Simulation summary

formula & symmetry & system & method & remark & result & experiment \\
\hline
Ga$_3$InCo$_2$Fe & C2/m, monoclinic & - & r2SCAN meta-GGA & doubtful & avg. distance from In to its 6 NNs 2.563 Å; avg. distance from Ga to its 6 NNs 2.531 Å & - \\
NiSe$_2$ (nickel diselenide) & P-3m1, trigonal & - & DFT-LDA & - & cell volume per atom 17 Å3/atom & NiSe2 (Pa-3): volume = 17.65 Å³/atom (diffraction) \\
Al$_3$B$_2$P$_3$As$_2$ & R3m, rhombohedral & +1.5% isotropic strain within the (0001) plane & DFT (PBEsol) & - & lowest zone-center optical phonon frequency (negative if imaginary) 63.06 cm⁻¹ & - \\
Ru$_2$CaS$_6$ & P-31m, trigonal & - & PBEsol+DMFT & - & calculated bandgap 0.2 eV & - \\
Cu$_5$Ge & R32, rhombohedral & +0.8% isotropic strain within the (0001) plane & HSE06 hybrid DFT & - & cell volume per atom 13 Å3/atom & - \\
Ni$_2$MgP$_2$ & I4/mmm, tetragonal & - & DFT (PBEsol) & - & resistivity–mean free path product in the basal plane 12.58 10⁻¹⁶ Ω m²; c-axis resistivity scaling figure of merit (ρ$_{0λ}$) 8.746 10⁻¹⁶ Ω m²; ν$_{VRH}$ 0.363; polycrystalline longitudinal elastic wave velocity v$_l$ 6.299 km s⁻¹; polycrystalline shear wave velocity 2.917 km s⁻¹; Debye temperature from elastic constants 415.7 K & - \\
V$_3$S$_2$ & I4/mmm, tetragonal & - & r²SCAN+D3(BJ) & - & E$_{form}$ -0.9 eV/atom & - \\
K$_2$RbFrOI$_2$ & I4mm, tetragonal & - & SCAN+rVV10 & - & cell volume per atom 38 Å3/atom & - \\
B$_4$N$_3$P & Pm, monoclinic & - & r2SCAN meta-GGA & - & electron effective mass m* 0.43 m_0 & - \\
PtS$_2$ (platinum disulfide) & P6$_3$mc, hexagonal & +1.6% isotropic strain within the (0001) plane & r²SCANh & - & calculated bandgap 1.3 eV & unstrained PtS2 (P-3m1): band gap = 0.95 eV \\
Cd$_2$Pb$_3$S$_2$Se$_3$ & R3m, rhombohedral & - & vdW-DF3-opt1 & - & cell volume per atom 25 Å3/atom & - \\
Al$_5$Hf & Cmmm, orthorhombic & +2% [001] uniaxial strain & vdW-DF-cx & - & average DOS within approximately ±0.2 eV of the Fermi level 0.545 states/eV per atom; energy relative to the unstrained structure 1.656 meV/atom; uniaxial stress σ (positive in tension) 1.652 GPa & - \\
NaAuO2 & C2/m & - & r²SCAN0 & - & calculated bandgap 4.0 eV & - \\
CaIn$_2$O$_4$ (calcium indate) & Fd-3m, cubic & -3.6% biaxial strain parallel to (001), zero out-of-plane strain & DFT-LDA & - & calculated minimum direct band gap 2.320 eV & unstrained CaIn2O4 (orthorhombic, Pnma): band gap = 3.88 eV (powder, diffuse reflectance) \\
ZB gallium arsenide & - & under uniaxial strain of +3.6% in the [111] direction, other dimensions fixed & DFT (PBEsol) & - & lowest zone-center optical phonon frequency (negative if imaginary) 243.9 cm⁻¹ & - \\
cuprite cuprous oxide & - & +1.5% [110] uniaxial strain & DFT (PBEsol) & - & cell volume per atom 13 Å3/atom & unstrained Cu2O (Pn-3m): volume = 12.97 Å³/atom (diffraction) \\
Te & P41 & - & BEEF-vdW & - & cell volume per atom 40 Å3/atom & Te (P3221): volume = 33.77 Å³/atom (diffraction) \\
Ba$_3$WO$_6$ (tribarium tungstate) & R-3, rhombohedral & - & HSE06 hybrid DFT & - & calculated bandgap 4.5 eV & - \\
VIn$_2$AsO$_8$ & Amm2, orthorhombic & - & DFT (PBEsol) & - & polycrystalline shear wave velocity 2.857 km s⁻¹; Debye temperature from elastic constants 398.6 K & - \\
NbMoZrN$_3$ & P3m1, trigonal & - & RPA@r²SCAN & - & E$_{form}$ -1.0 eV/atom & - \\
CaScSe2 & P4/mmm & - & DFT (PBEsol) & - & E$_{form}$ -1.8 eV/atom & - \\
NbSbP2O10 & P4mm & -0.8% biaxial strain in the (001) plane & HSE06 hybrid DFT & - & calculated minimum direct band gap 3.571 eV & - \\
LiSbF$_6$ (lithium hexafluoroantimonate) & Fm-3m, cubic & - & HSE06 hybrid DFT & - & calculated minimum direct band gap 7.581 eV & - \\
Ru$_2$VTiSi$_4$ & P4/mmm, tetragonal & with the lattice vectors of TiVNi$_2$Si$_4$ & LDA (VWN) & - & average DOS within approximately ±0.2 eV of the Fermi level 0.766 states/eV per atom; spin polarisation in the vicinity of the Fermi level 5.44 %; maximum local spin moment 0.387 Bohr magnetons & - \\